Simulation summary

ZnCdHfGeO6 in R3, +0.75% biaxial strain in the (0001) plane by PET-OMat-S (machine-learned potential) → atomic volume 11.5 Å^3/atom
gamma-MoC, +1% uniaxial strain along [0001] by DFT-r2SCAN → atomic volume 10.4 Å^3/atom
Nb2O5 in Pbam by MACE-MPA-0 (machine-learned potential) → atomic volume 17.7 Å^3/atom [measured: Nb2O5 (C2/c): volume = 11.91 Å³/atom (diffraction)]
FeCoPtNi in Pmmm, #47, +2% uniaxial strain along [010] by DFT-PBEsol → atomic volume 12.0 Å^3/atom